When HfZr3Fe4Cu2 [P1] is calculated with PBEsol, the formation energy per atom is -0.1 eV atom⁻¹.
We ran HSE06 on the (010) face of InSTe [P21/c] (10.4 Å thick) and found that its calculated band gap E_g is 1.5 eV.
When Cr_Pb (6-fold site) in red lead (Pb3O4) (1 of 12 replaced) is calculated with LDA, the calculated HOMO-LUMO gap is 0.000 eV.
When the (10-10) face of ScCo2 intermetallic [P63/mmc] (4.1 Å thick) is calculated with HSE03 (remark: doubtful: it includes the strain energy of another functional's geometry), the surface energy per unit area is 1.4 J/m².
When neutral Ir_Zn (site 2 of 2) in TaIrZn2 intermetallic [I-4m2] (pure-element reservoirs, 32-atom supercell) is calculated with PET-OMAD-S (machine-learned potential), the defect formation enthalpy ΔH_f is -0.6 eV.
When inverse trirutile O6V2W is calculated with LDA, the electronic density of states near the Fermi level (within about 0.4 eV) is 0.569 states/eV per atom, the near-E_F spin polarization is 60.99 % and the largest atomic spin magnetic moment is 1.637 μB. In the lab, it shows an ordered moment of 0.9 μB (for V, neutron powder diffraction).
When the (010) face of Ir2MgRhY3Zn2 [Amm2] (18.5 Å thick) is calculated with optB88-vdW, the electronic density of states near the Fermi level (within about 0.2 eV) is 0.447 states/eV per atom.
We ran BLYP on Hf3Ru2Ir intermetallic [P4/mmm] and found that its electronic density of states near the Fermi level (within about 0.4 eV) is 0.600 states/eV per atom.
When Zn_Fe in iron pernitride [Pnnm] (1 of 8 replaced) is calculated with r²SCAN, the electronic density of states near the Fermi level (within about 0.4 eV) is 0.553 states/eV per atom.
When CdGeO3 ilmenite [R-3] is calculated with HSE06, the formation energy per atom is -1.5 eV atom⁻¹.
When ZrTa4C3 (zirconium tantalum carbide) [P63/mmc] is calculated with MACE-MPA-0 (machine-learned potential), the Voigt–Reuss–Hill shear modulus is 65.62 GPa, the Young's modulus E in the Hill approximation is 180.7 GPa, the elastic stiffness constant C11 is 396.3 GPa, the elastic stiffness constant C12 is 225.6 GPa, the elastic stiffness constant C13 is 147.7 GPa and the elastic stiffness constant C33 is 373.1 GPa.
When the (010) face of FeSSe [P21/c] (11.0 Å thick) is calculated with PET-OMat-S (machine-learned potential), the surface energy per unit area is 0.9 J/m².
When Ga_Sn (site 6 of 7) in Ge2Si5Sn7 [Imm2] (1 of 14 replaced) is calculated with LDA, the electronic density of states near the Fermi level (within about 0.4 eV) is 0.143 states/eV per atom.
When neutral Tl_i in pseudo-hollandite Cr5Se8Tl (cell size N_atoms = 28) is calculated with PBEsol (remark: doubtful: it relaxed to a cell whose proportions differ from the given one's by over 8%), the total spin moment m_s of the cell is 30.11 μB and the largest atomic spin magnetic moment is 2.926 μB.
When neutral Vac_O (3-fold site) in La2ScPdO6 (lanthanum scandium palladium oxide) [C2/m] (pure-element reservoirs, 30-atom supercell) is calculated with r²SCAN, the defect formation enthalpy ΔH_f is 2.4 eV.
We ran BEEF-vdW on the (100) face of ZrPd2Al5 intermetallic [I4/mmm] (8.2 Å thick) and found that its calculated band gap E_g is 0.0 eV.
When a free-standing 2D crystal of IScTe [Pmmn] (2-layer-thick film) is calculated with LDA (remark: doubtful), the conduction-band effective mass is 0.61 m₀.
We ran PBEsol on BC2Fe3Sc6Zn3 [C2/m] and found that its electronic density of states near the Fermi level (within about 0.4 eV) is 0.494 states/eV per atom and its formation energy referenced to the P4/mmm phases of Sc2FeZnC and Sc2FeZnB is -3.783 meV atom⁻¹.
When a (100) film of Pd7In (about 8 Å thick, with Cd for the outermost In) is calculated with r²SCAN, the calculated band gap E_g is 0.0 eV.
When HfZr5TiN7 (hafnium zirconium titanium nitride) [Cm] is calculated with r2SCAN+SOC, the electronic density of states near the Fermi level (within about 0.4 eV) is 0.339 states/eV per atom.
When neutral Vac_Ba (next to 4 Pd and 8 Sn) in Ba2PdSn3 intermetallic [Fmmm] (pure-element reservoirs, 24-atom supercell) is calculated with r²SCAN, the defect formation enthalpy ΔH_f is 3.7 eV.
We ran LDA on Pb substituting for Pt in A15 V3Pt [Pm-3n] (1 in 8) (remark: doubtful: it includes the strain energy of another functional's geometry) and found that its ΔE_sub is 2.8 eV.
We ran GAM on Ge_P (site 2 of 5) in AsGa2In4P5 [Cm] (1 of 15 replaced) and found that its ΔE_sub is 1.6 eV.
We ran r²SCAN on Ir4Rh intermetallic [I4/m] and found that its a-axis length is 6.063 Å, its cell length c is 3.834 Å, its mass density is 20.54 g/cm3, its average nearest-neighbor distance is 2.706 Å and its shortest nearest-neighbor distance is 2.704 Å.
We ran HSE06 on Li2CuSn2 intermetallic [I41/amd] and found that its electronic density of states near the Fermi level (within about 0.2 eV) is 0.225 states/eV per atom.
When Ni8Sb (nickel antimonide) [I4/mmm] is calculated with HSE12s, the magnetization M is 0.7 μB/atom.
When Ta2WCo12 intermetallic [I4/m] is calculated with EAM (force field), the volume is 12 Å³ per atom.
When the (100) face of Ni2ZrGe2 (nickel zirconium germanide) [P4/nmm] (3.8 Å thick) is calculated with r²SCAN, the surface energy per unit area is 1.5 J/m².
When the (101) face of Ru4FeGa5 intermetallic [P4/mmm] (11.7 Å thick) is calculated with r²SCAN, the magnetization M is 0.3 μB/atom.
When neutral Se_Ga in ZrGaSe (zirconium gallium selenide) [P4/nmm] (pure-element reservoirs, 24-atom supercell) is calculated with LDA (remark: doubtful: it includes the strain energy of another functional's geometry), the defect formation enthalpy ΔH_f is -1.4 eV.
When the (110) surface of Sc5Al3 [P4/mmm] (6.6 Å film) is calculated with LDA, the workfunction is 3.0 eV.
When Al2C [P63/mmc] is calculated with r²SCAN, the volume is 13 Å³ per atom.